First-principles data

Compound; Space group; System; Functional; Remark; Result; measured
zinc-blende SiGe; F4̄3m, no. 216; -; PBEsol; -; "Voigt–Reuss–Hill shear modulus 56.27 GPa; Young's modulus (Voigt–Reuss–Hill average) 137.3 GPa; C11 137.7 GPa; C12 53.57 GPa; C44 68.39 GPa"; -
LaSn2TaO6; Fm-3m; -; r2SCAN; doubtful; k at 589 nm 0.197; -
TlLaSeTe; R3m, no. 160; -; PET-OMat-S (machine-learned potential); without LO-TO splitting; top zone-centre optical mode 137 cm⁻¹; -
PdCaSb; P6₃/mmc, no. 194; -; HSE06; -; calculated bandgap 0.00 eV; -
3R-CuCNS; -; +1.6% uniaxial strain along [11-20]; DSH; -; calculated bandgap 4.67 eV; unstrained CuCNS (beta, hexagonal (rhombohedral), R3m): band gap 3.6 eV (powder, UV-visible absorption)
Ge6SiO8; F-43m; -; HSE06; -; calculated minimum direct band gap 3.686 eV; -
H₄MnO₂Cl₂; C2/m, no. 12; +3% uniaxial strain along [001]; mBJ; not the ground state; max. atomic spin moment ms 4.539 μB; -
SiN2; Pa-3; +2.4% biaxial strain in the (001) plane; SCAN+rVV10; -; V/N 7.6 Å^3/atom; -
InTe₂; P3̄m1, no. 164; +1% biaxial strain in the (10-10) plane; r2SCAN; -; "cell parameter along the c axis 5.679 Å; theoretical density 6.608 g/cm^3; mean NN distance 2.992 Å; minimum first-shell coordination distance d_min of Te 2.992 Å; maximum first-shell bond length around tellurium 3.465 Å; relative change in the (101̄0) interplanar spacing -0.899 %"; -
Cu₂Pd₅Mg; I4/mmm, no. 139; -; PBEsol; -; E_f -0.28 eV atom⁻¹; -
H₄PbPCl₃; R3, no. 146; -; PBEsol; -; minimum optical phonon frequency ω_min at the Γ point (imaginary modes negative) -102.1 cm⁻¹; -
Bi₂Sc₂TeSe; P4mm, no. 99; -; PBEsol; -; V/N 25.3 Å^3/atom; -
Mo6SnPb; Pm-3; -; r2SCAN; -; electronic density of states near the Fermi level (within about 0.2 eV) 0.553 states/eV per atom; -
LiGaMn2O6; R3; spins ferromagnetic; r2SCAN; -; net spin moment 0.60 μB per atom; -
C16H12N8S2; P-1; -; r2SCAN+D3(BJ)-ATM; doubtful; harmonic average of the effective mass of holes over crystal directions 4.156 m_0; -
C₂₄H₁₈N₆; P1̄, no. 2; at 1.5 GPa; r2SCAN+D3(BJ); without LO-TO splitting; top zone-centre optical mode 3293 cm⁻¹; -
Ge₇S₂Se₂Te₃; R3̄m, no. 166; -; PBEsol; -; V/N 22.5 Å^3/atom; -
BaCsAs; P6̄2m, no. 189; -; MS-B86bl; -; V/N 41.3 Å^3/atom; -
C₁₀H₆Cl₂N₂O₄; P1̄, no. 2; -1% biaxial strain in the (001) plane; rVV10; -; "strain energy 0.188 meV/atom; average of the two in-plane principal stresses (tension taken as positive) -0.292 GPa"; -
ZrHf₂Pb₂O₈; C2/m, no. 12; at 15 GPa; r2SCAN; -; "maximum first-shell bond length around oxygen 2.324 Å; ΔV/V0 -11.78 %"; -
Sn₂NbS₄Se₂; P3m1, no. 156; -; LDA; doubtful: it includes the strain energy of another functional's geometry; E_f -0.44 eV atom⁻¹; -
Au₃Mn₂; I4/mmm, no. 139; -; WC; -; net spin moment 1.63 μB per atom; -
LaNiBi2; P4/nmm; on the lattice of LaNiSb2; HSE06; -; electronic density of states near the Fermi level (within about 0.2 eV) 0.500 states/eV per atom; -
Sr2CuSeO6; I4/m; -; LDA; doubtful: it includes the strain energy of another functional's geometry; E_f -2.00 eV atom⁻¹; -
C₁₄H₆Mn₂O₆; P1̄, no. 2; at 6 GPa; DD-r2SCANH; -; calculated bandgap 5.13 eV; -
SrIr3In2; P6/mmm; -; r2SCAN; -; electronic density of states near the Fermi level (within about 0.2 eV) 0.561 states/eV per atom; -
TiRh; P4/mmm; +2% biaxial strain in the (001) plane, other dimensions held; AM05; -; "electronic density of states near the Fermi level (within about 0.2 eV) 1.334 states/eV per atom; mean Fermi velocity ⟨vF⟩ 3.356 10⁵ m/s"; -
Ni5Au; P4/mmm; -; LDA; -; net spin moment 0.42 μB per atom; -
Pt2Ni3AgAl6; Amm2; -; PBEsol; -; E_f -0.64 eV atom⁻¹; -
Sb₂Te₃; P3̄m1, no. 164; +3% uniaxial strain along [1-100]; HSE06+D3; -; calculated bandgap 0.48 eV; unstrained Sb2Te3 (R-3m): band gap 0.3 eV (300 K)
Ga₂NiCo; P4mm, no. 99; -; MACE-MPA-0 (machine-learned potential); -; bulk modulus K 164 GPa; -
Zr4CoSe8; C2/m; -; PBEsol; -; net spin moment 0.11 μB per atom; -